Mn2FeCo (Amm2), +1% biaxial strain in the (001) plane by DFT-r2SCAN -> mean atomic volume 10.3 Å³/atom
strontium oxide SrO$_2$ (Pnma) by PET-MAD-S 1.6 (machine-learned potential) (remark: doubtful: it relaxed to a cell whose proportions differ from the given one's by over 8%) -> mean atomic volume 17.1 Å³/atom; vs measured: SrO2 (I4/mmm): volume 13.76 Å³/atom (diffraction)
Sc$_3$As$_2$Te (P6$_3$/mmc) by DFT-r2SCAN -> mean atomic volume 22.1 Å³/atom
Hf2Zr2SSe7 (P3m1), +3% biaxial strain in the (0001) plane by rev-vdW-DF2 -> mean atomic volume 25.8 Å³/atom